AgCu (P2_1/m), uniaxial [001] strain of -0.75%
functional: r2SCAN
lattice constant a: 6.868 angstrom
lattice parameter b: 2.806 angstrom
cell parameter along the c axis: 6.881 angstrom
crystallographic density D_x: 9.863 g/cc
⟨d_NN⟩: 2.579 angstrom
shortest Cu–neighbor distance in the first coordination shell: 2.499 angstrom
experiment: unstrained AgCu (amorphous): density = 9.75 g/cm³ (metallic glass)

CoPtNi3Al5 (I4mm), -1.5% biaxial strain in the (001) plane
functional: r2SCAN
lattice constant a: 3.967 angstrom
cell parameter along the c axis: 30.75 angstrom
crystallographic density D_x: 7.753 g/cc
⟨d_NN⟩: 2.461 angstrom
shortest Al–neighbor distance in the first coordination shell: 2.442 angstrom
longest Al–X distance (X = first-shell neighbor): 2.971 angstrom

AlCo2Cu4 (C2/m)
functional: PBEsol
lattice constant a: 10.50 angstrom
lattice parameter b: 2.589 angstrom
cell parameter along the c axis: 6.192 angstrom
crystallographic density D_x: 8.371 g/cc
⟨d_NN⟩: 2.440 angstrom
β angle of the conventional unit cell: 109.9 °

CGaNbTi (P-6m2)
functional: r2SCAN
lattice constant a: 3.084 angstrom
cell parameter along the c axis: 13.54 angstrom
crystallographic density D_x: 6.625 g/cc
⟨d_NN⟩: 2.305 angstrom

C9H4BrN3S2 (P2_1/c)
functional: HSE06+D3
lattice constant a: 4.626 angstrom
lattice parameter b: 20.86 angstrom
cell parameter along the c axis: 10.73 angstrom
crystallographic density D_x: 1.916 g/cc
⟨d_NN⟩: 1.291 angstrom
β angle of the conventional unit cell: 93.23 °
experiment: a = 4.647, b = 20.92, c = 10.636 Å (single crystal, 293 K, single-crystal X-ray diffraction, on the paper's own axes)

HgSe7TeZn7 (P3m1)
functional: HSE06
lattice constant a: 4.102 angstrom
cell parameter along the c axis: 27.01 angstrom
crystallographic density D_x: 5.646 g/cc
⟨d_NN⟩: 2.490 angstrom
shortest Zn–neighbor distance in the first coordination shell: 2.459 angstrom
longest Zn–X distance (X = first-shell neighbor): 2.654 angstrom

YZn2Ga (Cmcm)
functional: r2SCAN
lattice constant a: 4.351 angstrom
lattice parameter b: 10.19 angstrom
cell parameter along the c axis: 6.565 angstrom
crystallographic density D_x: 6.603 g/cc
⟨d_NN⟩: 2.669 angstrom

AlGaK4Li2P4 (I222), -1.5% biaxial strain parallel to (001)
functional: HSE06
lattice constant a: 6.035 angstrom
lattice parameter b: 6.037 angstrom
cell parameter along the c axis: 14.97 angstrom
crystallographic density D_x: 2.380 g/cc
⟨d_NN⟩: 2.723 angstrom
shortest Ga–neighbor distance in the first coordination shell: 2.431 angstrom

Mn4NbTi3 (Fmmm)
functional: r2SCAN
lattice constant a: 5.970 angstrom
lattice parameter b: 8.444 angstrom
cell parameter along the c axis: 16.88 angstrom
crystallographic density D_x: 7.125 g/cc
⟨d_NN⟩: 2.575 angstrom

S3TeZn4 (R3m), at 4 GPa
functional: HSE06
lattice constant a: 3.895 angstrom
cell parameter along the c axis: 38.28 angstrom
crystallographic density D_x: 4.807 g/cc
⟨d_NN⟩: 2.342 angstrom
shortest S–neighbor distance in the first coordination shell: 2.291 angstrom
longest S–X distance (X = first-shell neighbor): 2.355 angstrom

CdMnPdTi (Pmmm), +0.75% biaxial strain parallel to (010)
functional: PBEsol
remark: doubtful
lattice constant a: 3.583 angstrom
lattice parameter b: 3.989 angstrom
cell parameter along the c axis: 4.268 angstrom
crystallographic density D_x: 8.757 g/cc
⟨d_NN⟩: 2.681 angstrom
shortest Ti–neighbor distance in the first coordination shell: 2.681 angstrom

Fe3Ni4W (I4/mmm), at 4 GPa
functional: PBEsol
lattice constant a: 3.474 angstrom
cell parameter along the c axis: 14.50 angstrom
crystallographic density D_x: 11.12 g/cc
⟨d_NN⟩: 2.457 angstrom
shortest W–neighbor distance in the first coordination shell: 2.456 angstrom
longest W–X distance (X = first-shell neighbor): 2.539 angstrom

C6H4ClNO (P2_1), at 1.5 GPa
functional: r²SCAN+D3(BJ)
lattice constant a: 6.589 angstrom
cell parameter along the c axis: 11.23 angstrom
crystallographic density D_x: 1.790 g/cc
⟨d_NN⟩: 1.199 angstrom
shortest H–neighbor distance in the first coordination shell: 1.078 angstrom
longest H–X distance (X = first-shell neighbor): 1.081 angstrom

Cr3Cu (Cmmm)
functional: r2SCAN
lattice constant a: 2.871 angstrom
lattice parameter b: 3.894 angstrom
cell parameter along the c axis: 8.146 angstrom
crystallographic density D_x: 8.007 g/cc
⟨d_NN⟩: 2.419 angstrom

Ga2Ir3Zr (P4/mmm), at 5 GPa
functional: r2SCAN
lattice constant a: 2.971 angstrom
cell parameter along the c axis: 10.02 angstrom
crystallographic density D_x: 15.16 g/cc
⟨d_NN⟩: 2.634 angstrom
⟨d⟩ from the Zr site to its 12 NNs: 2.898 angstrom

RbPrSe2 (R-3m), at 0.5 GPa
functional: PBEsol
lattice constant a: 4.300 angstrom
cell parameter along the c axis: 23.40 angstrom
crystallographic density D_x: 5.110 g/cc
⟨d_NN⟩: 3.053 angstrom
shortest Se–neighbor distance in the first coordination shell: 2.935 angstrom
longest Se–X distance (X = first-shell neighbor): 2.935 angstrom
experiment: RbPrSe2 (R-3m) at ambient pressure: a = 4.352, c = 23.655 Å (153 K, X-ray diffraction)

Ge2Pd2PtSiTi3 (Amm2)
functional: r2SCAN
lattice constant a: 3.709 angstrom
lattice parameter b: 11.36 angstrom
cell parameter along the c axis: 6.524 angstrom
crystallographic density D_x: 8.756 g/cc
⟨d_NN⟩: 2.547 angstrom

Se4SnZn2 (I-42m)
functional: PBEsol
lattice constant a: 5.596 angstrom
cell parameter along the c axis: 11.15 angstrom
crystallographic density D_x: 5.379 g/cc
⟨d_NN⟩: 2.468 angstrom

C22H2F10O2S3 (P-1)
functional: rVV10
lattice constant a: 6.162 angstrom
lattice parameter b: 8.999 angstrom
cell parameter along the c axis: 18.29 angstrom
crystallographic density D_x: 1.999 g/cc
⟨d_NN⟩: 1.352 angstrom
experiment: a = 6.188, b = 9.334, c = 18.096 Å (single crystal, 150 K, single-crystal X-ray diffraction, on the paper's own axes)

Pd2Al (P63/mmc)
functional: r2SCAN
lattice constant a: 4.281 angstrom
cell parameter along the c axis: 5.476 angstrom
crystallographic density D_x: 9.163 g/cc
⟨d_NN⟩: 2.561 angstrom
experiment: Pd2Al (Pnma): density = 9.339 g/cm³ (X-ray)

C10H6As4O4 (Fmmm), +2.4% biaxial strain parallel to (001)
functional: r²SCAN+D3(BJ)
lattice constant a: 6.641 angstrom
lattice parameter b: 12.16 angstrom
cell parameter along the c axis: 18.09 angstrom
crystallographic density D_x: 2.228 g/cc
⟨d_NN⟩: 1.272 angstrom
shortest H–neighbor distance in the first coordination shell: 0.974 angstrom

C7H3F2N (P2_1/m), at 4 GPa
functional: r²SCAN+D3(BJ)
lattice constant a: 3.415 angstrom
lattice parameter b: 7.259 angstrom
cell parameter along the c axis: 9.850 angstrom
crystallographic density D_x: 1.892 g/cc
⟨d_NN⟩: 1.193 angstrom
shortest N–neighbor distance in the first coordination shell: 1.155 angstrom

CoCr6Rh (P-4m2)
functional: PBEsol
lattice constant a: 4.509 angstrom
cell parameter along the c axis: 9.050 angstrom
crystallographic density D_x: 8.550 g/cc
⟨d_NN⟩: 2.288 angstrom

Co3Pd (P6_3/mmc), ↑↓↑↓ spin stacking of (0001) planes
functional: r2SCAN
lattice constant a: 5.115 angstrom
cell parameter along the c axis: 4.239 angstrom
crystallographic density D_x: 9.794 g/cc
⟨d_NN⟩: 2.486 angstrom